Simulation summary

compound & space group & system & lab value & theory & remark & result \\
\hline
YC$_2$ (yttrium dicarbide) & C2/c, monoclinic & - & YC2 (I4/mmm): volume 13.95 Å³/atom (diffraction) & r2SCAN & - & average volume per atom 14.1 Å3/atom \\
ordered GaTe$_{0.5}$Se$_{0.5}$ & P$\bar{3}$m1, trigonal & under 4 GPa & GaTe0.5Se0.5 (alloy, monoclinic, C2/m): band gap 1.8 eV (nanostructure, photoluminescence) & GW (G0W0 from r2SCAN) & - & computed E$_g$ 1.01 eV \\
MgCrF$_5$ & C2/c, monoclinic & uudd state & - & MGGAC & - & largest on-site spin moment 2.841 μ_B \\
UAl3 & Pm-3m & - & - & r2SCAN & not the ground state & total magnetic moment per atom 0.68 μB per atom \\